* Sn4Zn2S3Se3 in #12: DFT (PBEsol) theoretical bandgap 0.00 eV
* MnAuZn6 in #123, moments aligned ferromagnetically: vdW-DF-cx (remark: doubtful: it includes the strain energy of another functional's geometry) ΔH_f -0.06 eV atom⁻¹
* Ta5Mn4Ir in #123, uniaxial strain ε = +1.2% along [110]: DFT (r2SCAN) strain energy 1.288 meV atom⁻¹, uniaxial tensile stress (negative in compression) 2.609 GPa
* Te in P212121: PBEsol+D3 theoretical bandgap 0.00 eV [lab value: Te (P3121): band gap 0.33 eV (298 K)]
* Co2AlSn2 in P-3m1: DFT (PBEsol) B_0 139 GPa
* Cu2ZnGeSe4 in #40: PET-MAD-S 1.6 (machine-learned potential) atomic volume 21.8 Å³/atom [lab value: Cu2ZnGeSe4 (I-42m): volume 21.73 Å³/atom (diffraction)]
* Sn4Ge2Se3Te3 in #10, under biaxial strain of +1% in the (001) plane, other dimensions fixed: DFT (LDA) strain energy 2.044 meV atom⁻¹, average in-plane normal stress (+ tensile, − compressive) 1.215 GPa
* MgCd2Sn2S5 in #166: SevenNet-l3i5 (machine-learned potential) elastic stiffness constant C44 25.29 GPa, Voigt-Reuss-Hill Poisson ratio ν_VRH 0.345, v_L (polycrystal) 4.429 km/s, transverse elastic wave velocity in the polycrystal 2.156 km/s, Debye temperature (elastic) 257.8 K